DFT results

Li2NpSnSe4 (space group P2/m) by r²SCAN → V/N 24.2 Å³/atom
Li3Mg2NpO6 (space group C2/m) by r²SCAN → absolute local spin moment on Np including SOC 1.65 μ_B, total spin mag. moment incl. SO coupling 1.89 μB per formula unit
CeFO4V (space group C2/m) by r²SCAN → conduction-band effective mass 50.00 m0
Ag3Al2Au3 (space group Pmmm) by r²SCAN → E_f -0.16 eV per atom
ScHfCu2 (space group Fm-3m) by r²SCAN → mean Bader charge on scandium atoms 1.54 e, mean Bader charge on hafnium atoms 1.31 e, mean Bader charge on copper atoms -1.43 e
Fr2TlF5 (space group P4/mmm) by r²SCAN → conduction-band effective mass parallel to the ab plane 0.95 m0, electron effective mass m_e* along the c direction 0.66 m0
LuPdZn (space group P-62m) by r²SCAN → partial DOS of Lu 5d states at E_F per eV and Lu atom 1.12, partial DOS of Lu 4f states at E_F per eV and Lu atom 0.003, partial DOS of Pd 4d states at E_F per eV and Pd atom 0.15, partial DOS of Zn 3d states at E_F per eV and Zn atom 0.008
lanthanum monosilicide (space group Cmcm) by r²SCAN → V/N 25.9 Å³/atom; vs experiment: LaSi (Pnma): volume = 25.16 Å³/atom (diffraction)
Co3Ga16Ho4 (space group P4/mmm) by r²SCAN → Fermi-level density of states 0.16 per eV per atom
KPaPdSe3 (space group Cmcm) by HSE06 → calculated band gap 1.37 eV
CsFeCr2O8 (space group P-3) by r2SCAN+U shifted to the HSE06 gap → refractive index extrapolated to infinite wavelength 2.05, high-frequency dielectric constant 4.22, refractive index at 589 nm 2.17, static electronic birefringence 0.009, 589 nm birefringence 0.024, Abbe's number 12
Bi2CaPd (space group P4/nmm) by r2SCAN+rVV10 → plasma frequency 4.84 eV, rms Fermi velocity ⟨v_F²⟩^(1/2) 7.14 ×10⁵ m/s, ρ·λ 17.5 ×10⁻¹⁶ Ω m², smallest principal plasma frequency 2.22 eV, maximum plasma frequency 5.71 eV, resistivity scaling figure of merit ρλ for the best axis 13.0 ×10⁻¹⁶ Ω m²
NiPdSe4V (space group Imma) by r²SCAN → V NQCC (absolute value) 4.79 MHz, highest V NQR frequency 0.946 MHz
FrTlS4 (space group P1) by r2SCAN+rVV10 → m* of holes at 20° from the normal to (001) 1.0 m0, hole effective mass along a direction 5° from [110] 1.2 m0, hole effective mass along a direction 19° from [1−10] 2.4 m0
CHfZr (space group C2/m) by r²SCAN → ε_2 at 3 eV excluding the intraband (Drude) term 13, ε_2 at 5 eV excluding the intraband (Drude) term 9.6
AsLa2PPd2 (space group P-6m2) by r²SCAN → mean Bader charge on lanthanum atoms 1.66 e, mean Bader charge on palladium atoms -0.63 e, mean Bader charge on arsenic atoms -0.97 e, mean Bader charge on phosphorus atoms -1.10 e
3R-tungsten diselenide by r2SCAN shifted to the HSE06 gap + spin-orbit coupling → RI at 589 nm (polarization ⊥ c) 4.45, refractive index for 589 nm light polarised parallel to the c-axis 3.24; vs experiment: WSe2 (P63/mmc): refractive index = 3.99 (at 1550 nm, in the basal plane, spectroscopic ellipsometry), refractive index = 4.5
Rb3KMg2H8 (space group P-3m1) by r²SCAN → electron density-of-states effective mass 1.3 m0, CB effective density of states at 300 K 3.9e+19 cm⁻³, ΔE to next CB 0.32 eV, valence-band hole effective mass 3.4 m0, DOS effective mass m*_DOS (holes) 3.4 m0, hole effective density of states (Nv) at 300 K 1.6e+20 cm⁻³
GeLi2Te4U (space group P2/m) by r2SCAN+rVV10 → calculated band gap 0.34 eV
CaIrSiO6 (space group P-31c) by r²SCAN → shear modulus 65.6 GPa, modulus of elasticity in tension 169 GPa, transverse contraction ratio 0.29, density 5.61 g/cm^3, bulk modulus of elasticity 118 GPa, universal anisotropic index 0.96
CsCaInCl6 (space group P312) by r2SCAN+rVV10 shifted to the HSE06 gap → RI at 589 nm (polarization ⊥ c) 1.65, refractive index for 589 nm light polarised parallel to the c-axis 1.64
HN3Pa2 (space group C2/m) by r2SCAN + spin-orbit coupling → r2SCAN band gap with spin-orbit coupling 1.59 eV
RbAmW2O8 (space group C2/c) by r2SCAN shifted to the HSE06 gap → refractive index n for 589 nm light polarised almost normal to the a–b plane 2.00, n(589 nm) at 6° from the a axis 2.04, n (E ∥ b, λ = 589 nm) 2.07
Ca2Rh2Zn15 (space group R-3m) by r²SCAN → E_f -0.28 eV per atom